## tetragonal ordered Ba0.75Ca0.25TaIr in I4mm, uniaxial strain ∥ [100]: +1.6%
PET-OMat-S (machine-learned potential) results
mean atomic volume: 27.7 Å³/atom

## rhombohedral CuNbO3 in R-3
PBEsol results
effective mass of electrons: 2.41 m0

## PuPd in Pnma
r2SCAN results
density of states N(E) averaged over approximately E_F ± 0.2 eV: 1.560 states/eV per atom
spin polarization around the Fermi energy: 68.89 %
maximum atom-resolved spin moment: 5.230 Bohr magnetons

## monoclinic Zr3Se4Te2 in C2/m
LDA results
remark: doubtful: it includes the strain energy of another functional's geometry
heat of formation: -1.22 eV atom⁻¹

## orthorhombic Ti2W10Al3Cu in Fmm2, +4.5% (001) biaxial strain
r2SCAN results
cell parameter a: 10.43 Å
lattice constant b: 10.44 Å
unit-cell edge length c: 9.571 Å
calculated density: 13.26 g cm⁻³
⟨d_NN⟩: 2.563 Å
smallest first-neighbour distance of copper: 2.712 Å

## hexagonal Mo3Ge in P63/mmc
WC results
density of states N(E) averaged over approximately E_F ± 0.2 eV: 0.665 states/eV per atom

## rhombohedral ordered PbS0.2Se0.4Te0.4 in R-3m, R-3m-ordered, unlike-pair fraction 43%
HSE06 results
remark: doubtful: it includes the strain energy of another functional's geometry
energy relative to the R-3m ordering with 29% unlike pairs: 0.686 meV atom⁻¹

## monoclinic Ba2BiTaO6, uniaxial [010] strain of -4.5%, laterally clamped
HSE06 results
calculated lowest direct bandgap: 3.280 eV
applied uniaxial stress (σ > 0 for tension): -11.12 GPa
experimental value: Ba2BiTaO6 (R-3): band gap = 3.2 eV (film, 40 nm, optical absorption)